Simulation summary

crystal & space group & case & functional & remark & result & experiment \\
\hline
trigonal ZrMo3Ga2C2 & P3m1, #156 & - & LDA & - & near-Fermi-level density of states (DOS, window half-width ≈ 0.2 eV) 0.471 states/eV per atom & - \\
trigonal Cd6Hg2Se5Te3 & P3m1, #156 & - & PET-OMat-S+D3(BJ) (machine-learned potential) & - & mean atomic volume 31 Å^3/atom & - \\
rhombohedral Ba2LaRuO6 & R-3, #148 & uniaxial strain ∥ [0001]: +2% & r2SCAN & not the ground state & mean atomic volume 16 Å^3/atom & unstrained Ba2LaRuO6 (P-1): volume = 15.59 Å³/atom (diffraction) \\
CoAg5 & P4/mmm & - & vdW-DF-C09 & - & magnetic moment 0.3 μB/atom & - \\